Simulation summary

formula & space group & system & measured & functional & remark & result \\
\hline
C₈H₄P₂ & P2₁/c, monoclinic & - & - & r2SCAN+D3(BJ) & doubtful: it relaxed to a cell whose proportions differ from the given one's by over 8% & theoretical smallest valence-to-conduction band gap at the same k-point 2.021 eV \\
ordered Cd₀.₂₅Zn₀.₇₅O & R-3m, rhombohedral & -1% biaxial strain in the (0001) plane & Cd0.25Zn0.75O (alloy, P63mc): band gap = 2.46 eV (film, near-band-edge luminescence) & DFT-HSE06 & - & theoretical smallest valence-to-conduction band gap at the same k-point 1.960 eV; median photon energy hν for optical transitions 9.185 eV \\